First-principles data

| Compound | Space group | System | Method | Remark | Result | measured |
|---|---|---|---|---|---|---|
| YScFe₂CGe₂ | Cm | - | PET-OMat-S (machine-learned potential) | - | lowest optical-branch frequency at the BZ center (negative for an imaginary mode) 115.2 cm-1 | - |
| cadmium tin sulfide (CdSnS) | P2₁/m | - | PBEsol | - | lowest optical-branch frequency at the BZ center (negative for an imaginary mode) 38.50 cm-1 | - |
| plutonium iodide (PuI₃) | - | 2D form | PBEsol | - | unit-cell edge length a 4.145 Å; b 9.735 Å; mean nearest-neighbor separation 3.115 Å; geometric thickness (center to center of the outermost atoms) 4.839 Å | - |
| VMo3S7Te | P3m1 | - | BEEF-vdW | - | net spin moment 0.1 μB/atom | - |
| Ag-Au-Cu compound Ag₂AuCu₅ | Amm2 | under 10 GPa | PBEsol | - | volume per atom 13 Å^3/atom | - |
| yttrium scandium oxide (Y₃ScO₆) | R3̄ | under 16 GPa | DD-RSH-CAM | - | calculated min. direct gap 7.962 eV | - |
| W-Co-Cu-Ni compound W₂Co₄CuNi | P4/nmm | - | PBEsol | - | mean density of states in a window of roughly ±0.4 eV centred on EF 0.927 states/eV per atom | - |
| 4H-Ge | - | under uniaxial strain of +1% in the [0001] direction | PET-MAD-S 1.6 (machine-learned potential) | - | E_strained − E_unstrained 0.918 meV/atom; uniaxial normal stress (compression negative) 1.214 GPa | - |
| CuCrCl₃Br | P1 | - | PBEsol | not the ground state | largest local magnetic moment (spin contribution) 2.661 μB | - |
| V-Fe compound VFe | P4/mmm | - | v2-sregTM | doubtful | net spin moment 0.4 μB/atom | VFe (Pm-3m): net moment 0.41 μB/atom (roughly) |
| Ca₄SiGe₃ | Cm | - | HSE06 | - | mean density of states in a window of roughly ±0.2 eV centred on EF 0.323 states/eV per atom | - |
| Nb-Cu-Fe compound Nb₃CuFe₂ | P4/mmm | - | mTASK | - | net spin moment 0.5 μB/atom | - |
| CO2 | P42/mnm | - | HSE06+D3 | doubtful: two programs disagree under rVV10 | harmonic mean of the directional hole effective masses 3.394 m₀ | - |
| Mn3Ge | I4/mmm | - | r2SCAN | - | mean density of states in a window of roughly ±0.2 eV centred on EF 0.533 states/eV per atom; average band velocity magnitude at EF 3.278 10⁵ m/s; spin polarization near the Fermi level -36.94 %; largest local magnetic moment (spin contribution) 3.660 μB | ordered moment 1.9 μB (D0_22, for Mn, 298 K, composition Mn3.4Ge, site II) |
| SiGe₃N₄O₂ | P1 | +4.5% biaxial strain parallel to (001), zero out-of-plane strain | HSE06 | doubtful: two programs disagree under PBEsol | E_strained − E_unstrained 48.30 meV/atom | - |
| CsPdO₆I | P312 | - | SevenNet-l3i5 (machine-learned potential) | - | elastic stiffness coefficient c44 8.49 GPa; isotropic Poisson ratio (VRH) 0.319; polycrystalline longitudinal elastic wave velocity vl 3.646 km/s; vt (polycrystal) 1.879 km/s; θD from elastic constants 237.1 K | - |